Computed values

Crystal	Space group	System	Method	Average volume per atom [Å3/atom]	observed
zirconium monosulfide (ZrS)	P4/nmm, No. 129	(110)-plane biaxial strain: -1.6%	TM	17.2	unstrained ZrS (P4/nmm): volume = 19.88 Å³/atom (diffraction)
MgCaSe₂	R3̄m, No. 166	-	r2SCAN	23.2	-
gamma-Rh₂SrAs₂	-	-	PBEsol	19.3	-
TiSn2S6	C2/m	-	rVV10	22.5	-